Computed values

As2Te3, substitutional chlorine impurity at the tellurium site (3-fold site) in a sheet, 8.33% Cl by r2SCAN+D3(BJ) (remark: doubtful: the moment doesn't fit the electron count, so bands are partly filled on this k-mesh) => total magnetization of the cell 0.711 Bohr magnetons, max. atomic spin moment ms 0.061 Bohr magnetons
Ba3V2O8 in R-3m, Cr substituting for V, 1 in 4 by PBEsol => total magnetization of the cell 1 Bohr magnetons, max. atomic spin moment ms 0.704 Bohr magnetons
Al4GaIn3As8 in Pm, no. 6, neutral aluminum vacancy defect (site 1 of 4), 32-atom cell by optB88-vdW (remark: doubtful: the moment doesn't fit the electron count, so bands are partly filled on this k-mesh) => total magnetization of the cell 1.102 Bohr magnetons, max. atomic spin moment ms 0.466 Bohr magnetons
Ga4P2AsSb in P222_1, no. 17, substitutional tin impurity at the arsenic site, 1 in 4 by LDA (remark: doubtful) => total magnetization of the cell 0.000 Bohr magnetons, max. atomic spin moment ms 0.000 Bohr magnetons
Bi2InFeO6 in R3, neutral Bi vacancy (site 1 of 2), 30-atom cell by PBEsol (remark: doubtful: the moment doesn't fit the electron count, so bands are partly filled on this k-mesh) => total magnetization of the cell 11.81 Bohr magnetons, max. atomic spin moment ms 3.835 Bohr magnetons
ordered MoS1.5Te0.5, substitutional vanadium impurity at the molybdenum site (next to 4 S and 2 Te) in a sheet, 1 in 12 by r²SCAN => total magnetization of the cell 1 Bohr magnetons, max. atomic spin moment ms 0.359 Bohr magnetons
MnGeO3 in Cmcm, neutral Ge vacancy, 30-atom cell by TPSS (remark: not the ground state) => total magnetization of the cell 26 Bohr magnetons, max. atomic spin moment ms 4.449 Bohr magnetons
Gd7RuI12 in R-3, Br substituting for I (site 2 of 2), 4.17% Br by PBEsol (remark: doubtful) => total magnetization of the cell 100.8 Bohr magnetons, max. atomic spin moment ms 6.987 Bohr magnetons
CrAsSe in Pca21, neutral Se-on-Cr antisite, 24-atom cell by MS0 => total magnetization of the cell 20 Bohr magnetons, max. atomic spin moment ms 2.965 Bohr magnetons
β-TaNO in P21/c, Ga substituting for Ta, 1 in 8 by r2SCAN+rVV10 => total magnetization of the cell 2 Bohr magnetons, max. atomic spin moment ms 0.561 Bohr magnetons
TiNa4O4 in P-1, no. 2, neutral sodium vacancy defect (site 3 of 4), 36-atom cell by r²SCAN => total magnetization of the cell 1 Bohr magnetons, max. atomic spin moment ms 0.182 Bohr magnetons
cubic perovskite SrSiO3, substitutional iridium impurity at the silicon site, 12.5% Ir by TASK => total magnetization of the cell 0.989 Bohr magnetons, max. atomic spin moment ms 0.529 Bohr magnetons
FrSrF3 in Pm-3m, neutral Fr vacancy, 35-atom cell by r2SCAN+D4 => total magnetization of the cell 1 Bohr magnetons, max. atomic spin moment ms 0.057 Bohr magnetons
FeSO4F in C2/c, no. 15, substitutional bromine impurity at the oxygen site (site 1 of 2), 1 in 16 by r²SCAN (remark: not the ground state) => total magnetization of the cell 19 Bohr magnetons, max. atomic spin moment ms 4.019 Bohr magnetons
stibioclaudetite (SbAsO3) in P2_1/c, no. 14, substitutional zinc impurity at the antimony site, 1 in 8 by r2SCAN+D3(BJ) => total magnetization of the cell 1 Bohr magnetons, max. atomic spin moment ms 0.149 Bohr magnetons
H6NC2OCl in P2_1/m, no. 11, substitutional arsenic impurity at the carbon site (next to 3 H), 1 in 8 by rVV10 => total magnetization of the cell 1 Bohr magnetons, max. atomic spin moment ms 0.195 Bohr magnetons
H4NI in P4/nmm, Te substituting for I, 1 in 8 by r2SCAN+D3(BJ) => total magnetization of the cell 1 Bohr magnetons, max. atomic spin moment ms 0.425 Bohr magnetons
CuAl2-type Fe2B by HSEsol => total magnetization of the cell 40.73 Bohr magnetons, max. atomic spin moment ms 2.800 Bohr magnetons [experiment: ordered moment 1.9 μB (tetragonal CuAl2-type, for Fe)]
Ag3NO3Se in R3c, no. 161, substitutional phosphorus impurity at the selenium site, 1 in 4 by HLE17 => total magnetization of the cell 1 Bohr magnetons, max. atomic spin moment ms 0.384 Bohr magnetons
CsNiC2N2Cl in I4/mmm, Au substituting for Ni (next to 4 C), 1 in 4 by WC (remark: doubtful) => total magnetization of the cell 3 Bohr magnetons
cubic K3Bi in Fm-3m, Si substituting for Bi, 1 in 8 by r2SCAN+D4 => total magnetization of the cell 1 Bohr magnetons, max. atomic spin moment ms 0.601 Bohr magnetons
reidite (ZrSiO4) in I41/a, H substituting for O, 1 in 16 by optPBE-vdW => total magnetization of the cell 1 Bohr magnetons, max. atomic spin moment ms 0.363 Bohr magnetons
MoVO5 in P4/n, no. 85, substitutional fluorine impurity at the oxygen site (1-fold site), 10% F by LDA => total magnetization of the cell 2.906 Bohr magnetons, max. atomic spin moment ms 1.663 Bohr magnetons
GaNi2AgF8 in Cmmm, no. 65, neutral fluorine vacancy defect (4-fold site), 24-atom cell by r²SCAN => total magnetization of the cell 7 Bohr magnetons, max. atomic spin moment ms 1.757 Bohr magnetons